compound, symmetry, system, functional, remark, result, lab value
monoclinic Au₂Na₂O₄PbSn, No. 5, -, SevenNet-l3i5 (machine-learned potential), doubtful: it relaxed to a cell whose proportions differ from the given one's by over 8%, lowest ω_opt(Γ) (< 0 if imaginary) 61.36 cm-1, -
rhombohedral ordered Si₀.₃Ge₀.₇, No. 160, -, MS-PBEl, -, effective mass of electrons 0.26 mₑ, -
hexagonal LiZnP (lithium zinc phosphide), No. 186, -, LAK, doubtful: it includes the strain energy of another functional's geometry, heat of formation -0.58 eV atom⁻¹, -
hexagonal InTa₃, No. 194, -, AM05, -, volume 18.4 Å³/atom, -
tetragonal Ni₆WZn, No. 123, +1% (001) biaxial strain, PET-OMat-S (machine-learned potential), without LO-TO splitting, highest-frequency Γ mode without LO–TO splitting 273 cm-1, -
tetragonal BCa₃N₃, No. 123, -, HSE06, -, volume 14.7 Å³/atom, volume = 14.78 Å³/atom (diffraction)
triclinic Cl₄CoF₂Sn, No. 2, -, PBEsol, -, volume 20.1 Å³/atom, -
tetragonal N₅Ti₄, No. 87, -, PET-OMat-S (machine-learned potential), without LO-TO splitting, highest-frequency Γ mode without LO–TO splitting 620 cm-1, -
monoclinic Sb₂Sn₂Te₅, No. 8, -, MACE-MPA-0 (machine-learned potential), -, highest zone-center phonon frequency of the computed cell 131.6 cm-1, -
rhombohedral Bi₂S₃Sb₂Te₃, No. 166, [11̄00]–[0001] shear strain: +4.5%, rVV10, -, lowest ω_opt(Γ) (< 0 if imaginary) 12.58 cm-1, -
trigonal Ni₂P₂Zr, No. 164, -, PBEsol, -, volume 14.0 Å³/atom, -
trigonal CSi₅, No. 156, -, r2SCAN+rVV10, -, average DOS within approximately ±0.2 eV of the Fermi level 0.078 states/eV per atom, -
rhombohedral AgBi₂O₆Ru, No. 146, -, HSE06, doubtful, calculated band gap 1.50 eV, -
trigonal C₆HfSi₂Ti₃, No. 156, -0.75% (0001) biaxial strain, r²SCAN, -, lattice parameter a 3.261 Å; c-axis length 16.27 Å; density 4.989 g/cc; mean distance to the closest neighbouring atom 1.968 Å; shortest Hf–neighbor distance in the first coordination shell 2.084 Å; distance from Hf to its farthest first-shell neighbor 2.206 Å, -
Mg2Sc2Si2O, I4/mmm, -, SevenNet-l3i5 (machine-learned potential), -, volume 18.1 Å³/atom, -
Bi2O2S, Pnnm, -, r2SCAN+D3(BJ)-ATM, -, "one-third of the trace of the high-frequency dielectric tensor 9.359; n_avg (long-wavelength limit, mean over directions) 3.059", -
rhombohedral Al₃As₂Ga₂P₃, No. 160, -, GFN1-xTB (tight binding), -, lowest ω_opt(Γ) (< 0 if imaginary) 38.76 cm-1, -
orthorhombic La₂MgY, No. 47, -, r²SCAN, -, heat of formation -0.01 eV atom⁻¹, -
monoclinic Al₂N₄SiZn, No. 6, -, r²SCAN, -, heat of formation -1.22 eV atom⁻¹, -
tetragonal CGa₂S, No. 122, -, HSE06, -, calculated smallest direct gap 2.545 eV, -
orthorhombic Ba₄BiCl₅, No. 71, -, r²SCAN, -, low-frequency dielectric constant 9.1, -
YPdAg4, F-43m, on the lattice of CaPdAg4, r2SCAN+SOC, -, average DOS within approximately ±0.2 eV of the Fermi level 0.637 states/eV per atom, -
In2Ga2STe3, P3m1, -1.5% biaxial strain in the (0001) plane, LDA, -, E_strain 3.666 meV atom⁻¹; direction-averaged in-plane stress σip (positive for tension) -1.371 GPa, -
orthorhombic Al₂HgSrZn, No. 63, -, PBEsol, -, average DOS within approximately ±0.4 eV of the Fermi level 0.369 states/eV per atom; isotropic shear modulus μ (Hill approximation) 37.22 GPa; E_Hill 93.23 GPa; highest zone-center phonon frequency of the computed cell 264.0 cm-1; energy relative to the composition-weighted average of SrZn₂Al₂ and SrHg₂Al₂ in their I4/mmm forms -9.072 meV atom⁻¹; polycrystalline Poisson's ratio ν (Hill average) 0.253, -